Calculated properties

LDA run on BaCu2BP [I4mm] finished: formation enthalpy = -0.13 eV/atom
MACE-MPA-0 (machine-learned potential) run on LiFeHf2O6 [R3] finished: atomic volume = 11.7 A^3/atom
MACE-MPA-0+D3(BJ) (machine-learned potential) run on ordered In0.75Ga0.25Se [R3m], uniaxial ε_[11-20] = +1.6%, ε_⊥ = 0 finished: lowest q = 0 optical phonon frequency ν_opt (minus sign if imaginary) = 17.32 1/cm
CHGNet 0.3.0 (machine-learned potential) run on PbSnSSe [R3m], +1.6% uniaxial strain along [1-100] (remark: doubtful: the cells may differ in a second way, such as a distortion that only some of them made, so their differences needn't come from the stated change; without LO-TO splitting) finished: highest phonon wavenumber at q = 0 (without LO–TO splitting) = 152 1/cm
MACE-MPA-0 (machine-learned potential) run on SrMg2Sn2 [I4/mmm], +2.4% uniaxial strain along [110], other dimensions held finished: lowest q = 0 optical phonon frequency ν_opt (minus sign if imaginary) = 44.45 1/cm
PBEsol run on Mo4Cr [I4/m] finished: density of states N(E) averaged over approximately E_F ± 0.2 eV = 0.686 states/eV per atom, Hill shear modulus = 121.3 GPa, isotropic Young's modulus in the Voigt–Reuss–Hill (VRH) scheme = 317.4 GPa, stiffness matrix element C11 = 451.1 GPa, stiffness matrix element C12 = 212.7 GPa, stiffness matrix element C13 = 167.0 GPa
r2SCAN+D3(BJ)-ATM run on ordered HgSn0.5Ge0.5P2 [I-4] finished: formation enthalpy = -0.01 eV/atom
PET-OMAD-S (machine-learned potential) run on tetragonal BaMoO4 finished: bulk modulus B = 60 GPa; vs experiment: bulk modulus 56 GPa (scheelite, high-pressure synchrotron powder X-ray diffraction)